Simulation summary

| formula | observed | functional | lattice constant a [Å] |
|---|---|---|---|
| L12 In3Tm | a = 4.549 Å (diffraction) | PBE+D3 | 4.554 |